Simulation summary

* ordered ReS0.25Te1.75 in Cm, no. 8: rev-vdW-DF2 density of states within about 0.4 eV of the Fermi level 0.343 states/eV per atom
* zinc-blende HfC: PET-MAD-S 1.6 (machine-learned potential) shear modulus (Hill average) 52.09 GPa, Young's modulus (Hill average) 139.8 GPa, elastic constant C11 190.4 GPa, elastic constant C12 126.4 GPa, elastic constant C44 72.26 GPa; vs experiment: HfC (Fm-3m): shear modulus = 193 GPa (polycrystal, 298 K, C/Hf 0.967, adjusted to zero porosity), Young's modulus = 400 GPa (293 K)
* CuO, sheet: GGA-PBEsol density of states within about 0.2 eV of the Fermi level 0.431 states/eV per atom
* PCoO3 in P4mm, at 5 GPa: SCAN density of states within about 0.2 eV of the Fermi level 0.070 states/eV per atom
* t-Se: optB88-vdW (remark: doubtful: it relaxed to a cell whose proportions differ from the given one's by over 8%) elastic constant C33 86.13 GPa, elastic constant C44 28.52 GPa, Poisson's ratio (Hill average) 0.245, longitudinal speed of sound in a polycrystal 2.973 km/s, transverse speed of sound in a polycrystal 1.728 km/s, elastic Debye temperature 192.2 K; vs experiment: C33 = 74.1 GPa, C44 = 14.9 GPa (hexagonal, single crystal, 300 K), Poisson's ratio = 0.27 (from measured elastic constants, ultrasonic), longitudinal speed of sound = 3350 m/s (293 K), Debye temperature = 150 K (hexagonal, determined at low temperature); Se (amorphous): transverse speed of sound = 0.96 km/s (290 K)
* HfTaSi8C10 in Cm, no. 8: GGA-PBE calculated band gap 0.00 eV
* WSi2 in Fm-3m, no. 225: GGA-PBE volume 17.0 Å³/atom; vs experiment: WSi2 (I4/mmm): volume = 13.48 Å³/atom (diffraction)
* HfSi2Ge3 in I-4m2, no. 119: GGA-PBEsol volume 23.4 Å³/atom